Simulation summary

BaMgF4 [Cmcm] was studied in r2SCAN-L, where its calculated bandgap equals 7.37 eV. Measurements on BaMgF4 (Cmc21) find an optical gap of 9.5 eV (absorption onset from transmission and excitation spectra).

tetragonal Sc₂IrPt [P4/mmm, tetragonal] was studied in HISS (remark: doubtful), where its density of states N(E) averaged over approximately EF ± 0.2 eV equals 0.287 states/eV per atom.

Within DD-r2SCANH, Hg substituting for Zn (site 3 of 6) in Zn6SeTe5 [Cm] (1 in 18) is found to have a calculated widest DOS gap near the Fermi level EF of 2.106 eV and a calculated electronic gap between occupied and empty levels of 2.106 eV.

cubic Ti₂MnFe [Fm-3m, cubic] was studied in BEEF-vdW, where its density of states N(E) averaged over approximately EF ± 0.2 eV equals 0.722 states/eV per atom, its average vF equals 3.790 10⁵ m/s, its electron spin polarization in an energy window around EF equals -42.03 % and its highest spin moment of any atom equals 0.486 μB.

The (101) facet of tetragonal Rh₅Al [P4/mmm, tetragonal] (t_film = 10.6 Å) was studied in DFT (PBEsol), where its surface energy per unit area equals 2.53 J m-2.

Li substituting for Ge (3-fold site) in a sheet of Ge2SeTe (12.5% Li) was studied in SG4 (remark: doubtful), where its WF equals 4.25 eV.

Al2Mo3W2 [R-3m] was studied in HSE06 hybrid DFT, where its formation energy per atom equals -0.03 eV atom⁻¹.

Within DFT (PBEsol), monoclinic cobalt chromate (CoCrO₄) [C2/c, monoclinic] (remark: doubtful: the moment doesn't fit the electron count, so bands are partly filled on this k-mesh) is found to have a density of states N(E) averaged over approximately EF ± 0.4 eV of 0.500 states/eV per atom, an electron spin polarization in an energy window around EF of 25.01 % and a highest spin moment of any atom of 0.393 μB.

Within r2SCAN meta-GGA, trigonal MgRh₃In₂ [P-3m1, trigonal] is found to have a density of states N(E) averaged over approximately EF ± 0.2 eV of 0.239 states/eV per atom.

Within r2SCAN+SOC, the (10-10) facet of hexagonal LaPtPdIn [P6₃mc, hexagonal] (t_film = 8.0 Å) is found to have a WF of 3.44 eV.

tetragonal Ag₈Sb [I4/mmm, tetragonal] was studied in DFT (PBEsol), where its atomic volume equals 17.5 Å^3/atom.

Within HSE06 hybrid DFT, the (001) facet of α-lead chloride (t_film = 14.9 Å) is found to have a surface energy per unit area of 0.26 J m-2.